{"formula": "KLaPdO3", "sg": "C2/m", "experiment": "volume = 15.97 Å³/atom (294 K, diffraction)", "xc": "r²SCAN+rVV10", "volume [Å³/atom]": 15.7}
{"formula": "InNaH4", "sg": "Cmcm", "xc": "r²SCAN+rVV10", "volume [Å³/atom]": 14.5}
{"formula": "HfCs2F6", "sg": "Fm-3m", "experiment": "HfCs2F6 (P-3m1): volume = 19.65 Å³/atom (diffraction)", "xc": "DFT (r2SCAN)", "volume [Å³/atom]": 21.8}
{"formula": "ZrSi2", "sg": "Fddd", "experiment": "ZrSi2 (Cmcm): volume = 16.79 Å³/atom (diffraction)", "xc": "DFT (r2SCAN)", "volume [Å³/atom]": 16.6}